Simulation summary

HfTiSi2O8 (space group No. 119) was studied in PBEsol, where its calculated band gap Eg equals 2.51 eV. Within PBE, CoCuZn4Hg4 (space group Cmm2) (-2.4% uniaxial strain along [100]) is found to have an average volume per atom of 20.5 Å3/atom. Within rVV10, AlBN2 (space group Amm2) (at 0.5 GPa) is found to have an average volume per atom of 11.3 Å3/atom. Na6LiAgS4 (space group No. 12) was studied in PBE (remark: doubtful), where its hole conductivity effective mass (directional harmonic mean) equals 1.753 mₑ. Within rev-vdW-DF2, Sc2Ge2Te5 (space group No. 164) (43% unlike-species pairs, P-3m1 ordering) is found to have an E − E(P-3m1 order, 29% unlike pairs) of 9.189 meV/atom. SnSi4C5 (space group No. 156) (under uniaxial strain of +1% in the [0001] direction) was studied in HSE06@PBE, where its calculated min. direct gap equals 3.478 eV. GeSnO4 (space group No. 14) ((001) in-plane biaxial strain of -0.8%) was studied in PBE (remark: without LO-TO splitting), where its highest optical phonon frequency at Γ equals 753 1/cm. Within PBE, AlGaV2Se8 (space group No. 5) ((001) in-plane biaxial strain of +1.5%) (remark: doubtful: it includes the strain energy of another functional's geometry) is found to have a strain energy Es of -5.598 meV/atom. Within r2SCAN+rVV10, In3AlN3Sb (space group No. 25) is found to have a calculated band gap Eg of 0.00 eV. Sr2HfPbO6 (space group No. 87) (same cell size and shape as Sr2HfRuO6) was studied in PBEsol, where its nearest-neighbor distance averaged over all atoms equals 2.098 Å and its avg. NN distance at the Pb site (6 neighbors) equals 2.082 Å. Rb3ScCl6 (space group No. 225) was studied in AM05, where its average volume per atom equals 34.7 Å3/atom. Experiment gives Rb3ScCl6 (Fm-3m) a volume of 30.52 Å³/atom (293 K, diffraction). ScIrSi3 (space group No. 107) was studied in MACE-MPA-0 (machine-learned potential), where its B0 equals 136 GPa. Within PBE, Cu4In3Sn (space group No. 25) (under uniaxial strain of -2% in the [100] direction) is found to have an average volume per atom of 18.2 Å3/atom. Within PBE, hcp elemental ruthenium (at 2.5 GPa) is found to have a near-Fermi-level density of states (DOS, window half-width ≈ 0.2 eV) of 0.834 states/eV per atom and a ⟨vF⟩ of 6.339 10⁵ m/s. Hf3Nb2Cr3N8 (space group No. 6) ((100) in-plane biaxial strain of +1.5%) was studied in PBEsol, where its magnetic moment equals 0.42 μB/atom. zinc-blende indium monophosphide (space group No. 216) was studied in r²SCAN, where its average volume per atom equals 25.7 Å3/atom. When it is measured, the volume is 25.27 Å³/atom (diffraction).